{"formula": "h-BN", "sg": "P63/mmc", "case": "+1.5% biaxial strain in the (0001) plane", "xc": "GFN1-xTB (tight binding)", "energy relative to the unstrained structure [meV per atom]": 13.36, "⟨σ_∥⟩ (tension positive) [GPa]": 15.03}
{"formula": "Pt-Al compound PtAl3", "sg": "P4/mmm", "xc": "PET-OMat-S (machine-learned potential)", "average volume per atom [Å^3/atom]": 15.6}
{"formula": "lithium hafnium selenide (Li6Hf2Se7)", "sg": "C2/c", "xc": "r2SCAN+rVV10", "calculated lowest direct bandgap [eV]": 1.890}
{"formula": "bismuth telluride (Bi2Te)", "sg": "P-3m1", "xc": "LDA", "crystal density [g/cc]": 9.097, "mean nearest-neighbor separation [Å]": 3.075, "unit-cell edge length a [Å]": 4.438, "cell length c [Å]": 17.52, "mean distance between the Bi site and its first-shell neighbors [Å]": 3.094, "lab value": "a = 4.468 Å (powder XRD)"}
{"formula": "cubic BaTiO3", "xc": "PBEsol0", "calculated lowest direct bandgap [eV]": 3.884, "lab value": "band gap 3.41 eV (thermal gap from high-temperature equilibrium conductivity (above 600 C), conductivity minimum vs PO2)"}
{"formula": "potassium sodium copper arsenide (K3Na3Cu6As4)", "sg": "Cm", "case": "biaxial ε_∥ = -1.5%, (001) plane", "xc": "PBEsol", "remark": "doubtful", "conduction-band effective mass [m_e]": 0.31}
{"formula": "Ge", "xc": "rSCAN", "remark": "without LO-TO splitting", "maximum zone-center phonon frequency (no LO-TO splitting) [cm^-1]": 297, "lab value": "highest zone-centre phonon 301 cm⁻¹ (Raman spectroscopy)"}
{"formula": "Ag-Al compound AgAl3", "sg": "Pm-3m", "xc": "EAM (force field)", "average volume per atom [Å^3/atom]": 16.7}
{"formula": "Mn-Fe-Pt-Ni compound MnFe4Pt2Ni3", "sg": "P4mm", "xc": "PBEsol", "magnetic moment [Bohr magnetons per atom]": 1.72}
{"formula": "strontium ruthenium iron oxide (Sr2RuFeO6)", "sg": "Fm-3m", "xc": "r2SCAN", "magnetic moment [Bohr magnetons per atom]": 0.80}
{"formula": "AgCuHgI4", "sg": "P222", "case": "+2% biaxial strain in the (001) plane", "xc": "GFN1-xTB (tight binding)", "energy relative to the unstrained structure [meV per atom]": 2.606, "⟨σ_∥⟩ (tension positive) [GPa]": 0.566}
{"formula": "HfZrSe3Te", "case": "sheet", "xc": "PBEsol", "remark": "doubtful", "electronic DOS in a window of about ±0.2 eV centered on the Fermi energy [states/eV per atom]": 0.136}